Simulation summary

* Pt6SnSb (space group Fm-3m): r2SCAN near-Fermi-level density of states (DOS, window half-width ≈ 0.2 eV) 0.414 states/eV per atom
* L12 Mn₃Pt: WC near-Fermi-level density of states (DOS, window half-width ≈ 0.2 eV) 1.366 states/eV per atom, avg. Fermi velocity v_F 2.398 10⁵ m/s, near-E_F spin polarization -35.87 %, maximum spin magnetic moment on a single atom 3.581 μB [experiment: ordered moment = 3 μB (for Mn, 77 K, neutron powder diffraction)]
* B2 RuAl (space group Pm3̄m), -4.5% uniaxial strain along [111]: HSE06 near-Fermi-level density of states (DOS, window half-width ≈ 0.2 eV) 0.617 states/eV per atom, avg. Fermi velocity v_F 6.718 10⁵ m/s, E_strained − E_unstrained 34.53 meV atom⁻¹, σ (uniaxial, tension positive) -19.28 GPa
* Ni₂AgAl₃ (space group P4/mmm): PBEsol near-Fermi-level density of states (DOS, window half-width ≈ 0.2 eV) 0.318 states/eV per atom, isotropically averaged Drude plasma energy 7.031 eV, unscreened plasma energy in the basal plane 7.042 eV, Drude plasma energy ħω_p along the c axis 7.010 eV, ⟨ρλ⟩ (orientational average) 8.918 10⁻¹⁶ Ω m², basal-plane ρλ 8.727 10⁻¹⁶ Ω m²
* Sc2AgIn (space group P4/mmm), at 1 GPa: PBEsol near-Fermi-level density of states (DOS, window half-width ≈ 0.2 eV) 0.889 states/eV per atom, avg. Fermi velocity v_F 2.830 10⁵ m/s
* RhCu (space group R-3m), on the lattice of PtCu: PBEsol near-Fermi-level density of states (DOS, window half-width ≈ 0.2 eV) 1.416 states/eV per atom, avg. Fermi velocity v_F 3.354 10⁵ m/s, maximum spin magnetic moment on a single atom 0.000 μB, isotropically averaged Drude plasma energy 6.689 eV, unscreened plasma energy in the basal plane 7.121 eV, ⟨ρλ⟩ (orientational average) 5.101 10⁻¹⁶ Ω m²
* Ni₅SbTe₂ (space group I4/mmm): r2SCAN+rVV10 near-Fermi-level density of states (DOS, window half-width ≈ 0.2 eV) 0.652 states/eV per atom
* TaVNi6 (space group Cmmm): LDA near-Fermi-level density of states (DOS, window half-width ≈ 0.2 eV) 0.520 states/eV per atom
* MnFe7 (space group Fm-3m), on the lattice of MnNi7: vdW-DF-cx+SOC (remark: doubtful) near-Fermi-level density of states (DOS, window half-width ≈ 0.2 eV) 1.191 states/eV per atom, maximum spin magnetic moment on a single atom 2.518 μB, magnitude of the largest atomic orbital magnetic moment 0.059 μB
* PtAl₆ (space group C2/m): r2SCAN near-Fermi-level density of states (DOS, window half-width ≈ 0.2 eV) 0.311 states/eV per atom
* Zr₃CN₂ (space group Immm): HSE12s near-Fermi-level density of states (DOS, window half-width ≈ 0.2 eV) 0.235 states/eV per atom
* Ca₂YCu₃ (space group P4/mmm): optB88-vdW near-Fermi-level density of states (DOS, window half-width ≈ 0.2 eV) 0.757 states/eV per atom